When CdZnSnO4 (Pmc21) (at 8 GPa) is calculated with MACE-MPA-0+D3(BJ) (machine-learned potential), the volume is 11.4 Å³/atom. We ran GGA-PBE on ordered AlAs0.75Sb0.25 (Amm2, #38) and found that its volume is 25.1 Å³/atom. We ran DFT-LDA on ordered YSc0.5Ga0.5N2 (P4mm, #99) and found that its volume is 12.3 Å³/atom. When TaWSe2Te2 (P3m1) is calculated with rev-vdW-DF2, the volume is 23.8 Å³/atom. When Fe3CoPt4Ni4 (Pmm2, #25) (uniaxial strain ∥ [100]: +1%) is calculated with EAM (force field), the volume is 12.0 Å³/atom. When ZnSb (P6/mmm, #191) is calculated with GGA-PBEsol, the volume is 22.8 Å³/atom. Measurements on ZnSb (Pbca) find a volume of 24.41 Å³/atom (diffraction). When ZrSi2O6 (C222, #21) (+1.2% biaxial strain parallel to (001)) is calculated with DFT-LDA, the volume is 17.0 Å³/atom. We ran BLYP on GeSi2O6 (C222, #21) and found that its volume is 15.2 Å³/atom. When Cd3S2Se (P-3m1) is calculated with MACE-MPA-0+D3(BJ) (machine-learned potential), the volume is 20.9 Å³/atom. We ran GGA-PBE on SbNbC2 (P63mc) and found that its volume is 20.0 Å³/atom. We ran bond-order (force field) on ZB GaAs and found that its volume is 22.7 Å³/atom. Experimentally, it has a volume of 22.59 Å³/atom (diffraction). When YAlN2 (R-3m, #166) is calculated with SCAN, the volume is 11.4 Å³/atom. When HgPdO2 (Pmna, #53) is calculated with SevenNet-0 (machine-learned potential), the volume is 15.0 Å³/atom. We ran MACE-MPA-0 (machine-learned potential) on Ag2InGaO4 (P-6m2) and found that its volume is 14.0 Å³/atom. We ran SevenNet-l3i5 (machine-learned potential) on BaPbZr2O6 (Cm) (-2.25% biaxial strain in the (100) plane) and found that its volume is 14.9 Å³/atom. When MgS (P63mc, #186) (uniaxial strain ∥ [1-100]: -0.5%) is calculated with GGA-PBE, the volume is 23.0 Å³/atom. In the lab, unstrained MgS (Fm-3m) shows a volume of 17.61 Å³/atom (diffraction). We ran GGA-PBEsol on Li4NbO4 (I4/m, #87) and found that its volume is 10.5 Å³/atom. We ran r²SCAN on ZrTaC2 (R-3m, #166) and found that its volume is 12.0 Å³/atom. We ran GGA-PBE on HfZrCN (P4/mmm, #123) and found that its volume is 12.4 Å³/atom. When ordered Sc0.5Al0.5N (C2/m, #12) is calculated with GGA-PBEsol, the volume is 9.8 Å³/atom. We ran PET-OMAD-S (machine-learned potential) on ordered Sn0.25Si0.25Ge0.5 (Fmm2, #42) (+3% biaxial strain parallel to (001)) and found that its volume is 27.1 Å³/atom. When ordered ZnS0.75Se0.25 (P3m1, #156) is calculated with DFT-LDA, the volume is 19.5 Å³/atom. When chalcopyrite ZnGeAs2 (I-42d, #122) is calculated with PBE+D3(BJ), the volume is 23.3 Å³/atom. In the lab, it shows a volume of 22.40 Å³/atom (diffraction). When Pb2TiSnO6 (P4/mmm) is calculated with SevenNet-0 (machine-learned potential), the volume is 13.3 Å³/atom. When Cu2AsF (P-4m2, #115) is calculated with PET-MAD-S 1.6 (machine-learned potential), the volume is 15.2 Å³/atom. We ran r²SCAN on TiTaN2 (P3m1) (+0.8% biaxial strain in the (0001) plane) and found that its volume is 12.7 Å³/atom. We ran GGA-PBEsol on Hf2GeO6 (P-3m1, #164) and found that its volume is 10.2 Å³/atom. When TiNbAl4 (Amm2, #38) is calculated with PET-OMAD-S (machine-learned potential), the volume is 16.0 Å³/atom. When zinc-blende AlAs (-1.5% biaxial strain parallel to (110)) is calculated with PET-OMAD-S (machine-learned potential), the volume is 22.4 Å³/atom. In the lab, unstrained AlAs (F-43m) shows a volume of 22.67 Å³/atom (diffraction). When Li2MnF4 (Cmmm, #65) is calculated with GGA-PBEsol, the volume is 11.2 Å³/atom. When RuCo2Cu (Imm2, #44) (uniaxial strain ∥ [010]: -3%) is calculated with SevenNet-0 (machine-learned potential), the volume is 12.0 Å³/atom. We ran MACE-MPA-0 (machine-learned potential) on BaSrTi2O6 (Cm) (+3% biaxial strain in the (001) plane) and found that its volume is 13.3 Å³/atom.